Crystal & Space group & System & Method & Calculated band gap [eV] & measured \\
\hline
monoclinic BeScAlS$_4$ & P2$_1$/c & - & r2SCANh & 2.41 & - \\
Na2GeTeO6 & P21/c & - & HSE06 & 2.76 & - \\
cubic SbF$_3$ & P2$_1$3 & - & r2SCAN+D4 & 5.28 & SbF3 (Ama2): optical gap 4.3 eV (UV-vis-NIR absorption edge) \\
orthorhombic BaSi$_2$O$_2$N$_2$ & Cmc2$_1$ & - & HSE06 & 4.44 & BaSi2O2N2 (phase not stated): band gap 6.6 eV \\
TaFeCo2 & Fm-3m & - & r²SCAN & 0.00 & - \\
Cs2LiInCl6 & P-3m1 & - & r2SCAN+rVV10 & 4.21 & - \\
orthorhombic VWMo & Fmm2 & - & r²SCAN & 0.00 & - \\
tetragonal LuCr$_2$Si$_2$ & I4/mmm & no spin & r²SCAN & 0.00 & - \\
orthorhombic BaSeO$_4$ & Cmcm & - & HSE06 & 6.10 & - \\
trigonal CsTl$_2$F$_3$ & P3$_1$ & - & r²SCAN & 4.00 & - \\
LiNiBi & F-43m & - & r²SCAN & 0.00 & - \\
rhombohedral Rb$_2$LaIBr$_4$ & R$\bar{3}$m & - & HSEsol & 4.53 & - \\
LiMg3ScO5 & R3m & - & HSE06 & 3.99 & - \\
beta′-AgCd & - & - & r²SCAN & 0.00 & band gap 0 eV (metallic, no gap) \\
orthorhombic Eu$_2$BrCl$_3$ & Pmn2$_1$ & - & GGA-PBE & 0.98 & - \\
trigonal Cd$_2$ICl$_3$ & P$\bar{3}$m1 & - & HSEsol & 4.06 & - \\
Ni2BeBi & P4/nmm & - & r2SCAN+rVV10 & 0.00 & - \\
CoCr2O6 & P42/mnm & - & r2SCAN+U & 0.00 & - \\
rhombohedral Li$_3$Mg$_5$PbSb$_3$ & R3m & - & HSE06 & 0.69 & - \\
tetragonal MoNTe & P4/nmm & - & HSE06 & 0.00 & - \\
rhombohedral CsNbF$_6$ & R3m & - & GGA-PBE & 5.65 & - \\
orthorhombic CaSn$_2$F$_6$ & Pnnm & - & GGA-PBE & 4.08 & - \\
KIrBi & P213 & - & r²SCAN & 0.00 & - \\
orthorhombic LaZrAs$_4$ & Pmn2$_1$ & - & r²SCAN & 0.00 & - \\